Calculated properties

Compound & Symmetry & Case & Method & Remark & Mean atomic volume [Å^3/atom] & experiment \\
\hline
ZrTiAs2 & P-3m1 & - & r2SCAN+D3(BJ) & - & 19 & - \\
SiGeO$_4$ & P1 & - & DFT-r2SCAN & - & 15 & - \\
Zr$_3$TiIn$_2$C$_2$ & P3m1 & - & DFT-r2SCAN & - & 18 & - \\
rubidium hydrogen sulfide & Cmcm & P = 3 GPa, initial space group Ama2 & DFT-PBEsol & - & 21 & - \\
Sc$_5$In$_3$N$_8$ & R-3m & - & DFT-HSE06 & - & 12 & - \\
Ga2AlBN4 & P3m1 & - & vdW-DF3-opt1 & - & 10 & - \\
ThSi2-type BaGe2 & I41/amd & - & DFT-r2SCAN & - & 28 & volume = 27.93 Å³/atom (diffraction) \\
calcium indate & Fd-3m & - & DFT-r2SCAN & - & 14 & - \\
PbMgS$_2$ & R-3m & - & PET-OMat-S (machine-learned potential) & - & 22 & - \\
KSrTi2O6 & P4/mmm & - & DFT-r2SCAN & - & 12 & - \\
AlB2-type MgB2 & P6/mmm & - & DFT-r2SCAN & - & 10 & volume = 9.68 Å³/atom (diffraction) \\
ZnTl2SnAs4 & I-42m & - & DFT (LDA) & - & 27 & - \\
Ta4GaAlC2 & P-6m2 & - & DFT-PBEsol & - & 14 & - \\
Pb$_2$CdI$_6$ & P-31m & at a pressure of 3 GPa & HSE06+D3 & - & 36 & - \\
LaLuS$_3$ & Pnma & - & MACE-MPA-0 (machine-learned potential) & - & 24 & - \\
ScGaAl$_2$N$_4$ & P3m1 & -0.5% uniaxial deformation along [0001] & DFT-PBEsol & - & 12 & - \\
ZrTiNb$_2$N$_2$ & Pm & - & DFT-r2SCAN & - & 14 & - \\
PdSn2 & Fm-3m & - & r2SCAN-L & - & 23 & PdSn2 (I41/acd): volume = 21.37 Å³/atom (diffraction) \\
Zn$_4$SnTe$_5$ & I4/mmm & - & MACE-MPA-0 (machine-learned potential) & - & 26 & - \\
moissanite-6H (silicon carbide) & - & - & Tersoff (force field) & - & 10 & volume = 10.36 Å³/atom (6-layer polytype, diffraction) \\
CrCu$_3$Se$_4$ & P-43m & - & DFT-HSE06 & - & 23 & - \\
Au$_3$Al & P6$_3$/mmc & - & MS0 & - & 16 & - \\
Ti2Si2TeSe & P4mm & - & DFT-r2SCAN & doubtful: it relaxed to a cell whose proportions differ from the given one's by over 8% & 19 & - \\
InAlAsSb & Pmm2 & at 0.5 GPa & SevenNet-0 (machine-learned potential) & - & 29 & - \\
YRhTe & F-43m & - & vdW-DF3-opt1 & - & 23 & - \\
WRu$_3$ & Pm-3m & - & N12 & - & 14 & - \\
Pb$_5$ZnSe$_6$ & C2/m & - & optPBE-vdW & - & 29 & - \\
TaGe & P-6m2 & - & vdW-DF3-opt2 & - & 17 & - \\
Ta$_2$VN$_3$ & Cm & - & r2SCAN+SOC & - & 10 & - \\
Zn$_2$SSe & R3m & - & BEEF-vdW & - & 22 & - \\
InGa$_2$P$_2$Sb & Cm & - & DFT-r2SCAN & - & 25 & - \\
Re2S2SeTe & P3m1 & - & r2SCAN+rVV10 & - & 19 & - \\